r2SCAN+DMFT at 600 K with a fixed double counting, paramagnetic gives Fe2NiB in Pnma a theoretical paramagnetic-phase band gap from dynamical mean-field theory of 0.0 eV, a max. local √⟨m_z²⟩ (DMFT) of 2.04 Bohr magnetons and a largest PM-state long-lived site magnetic moment along one axis calculated with DMFT of 1.06 Bohr magnetons. r2SCAN predicts that AgSn2Te3 (103) in Immm has a work function φ of 4.72 eV. r2SCAN+rVV10 predicts that Cu2MgSiTe3S in Cm has a cell volume per atom of 24.9 Å³ per atom. r2SCAN gives Fe7Co4Ga in P-1 an E_form of -0.14 eV atom⁻¹. r2SCAN predicts that skutterudite CeFe4P12 has a cell volume per atom of 13.8 Å³ per atom. r2SCAN predicts that the (11-20) surface of FeCo4Al in P3m1 has a work function φ of 4.87 eV. HSE06 gives Zn4Si2O7(OH)2 in Imm2 a theoretical VBM–CBM gap of 5.03 eV. r2SCAN+rVV10 predicts that PbI2Cl2 in C2/c has a net magnetization of 0.00 μB/atom. r2SCAN predicts that Y3Ir2Si3 in Cmcm has a ρ of 8.03 g/cm³, an energy relative to competing phases of 9 meV per atom, a cohesive energy of 6.15 eV atom⁻¹ and a DOS at the Fermi level of 0.45 per eV per atom. When AgGaTe2 (I-42d) is measured, the bulk modulus is 41.21 GPa (powder). the RPA on the bulk modulus (on r2SCAN's orbitals) gives chalcopyrite AgGaTe2 a RPA bulk modulus of 48 GPa. r2SCAN predicts that TaFeAs in Pnma has a cell volume per atom of 13.9 Å³ per atom. r2SCAN predicts that Sr2MgH6 in P-3m1 (remark: the crystal is unstable) has an energy required to liberate one H2 molecule of 0.90 eV per molecule.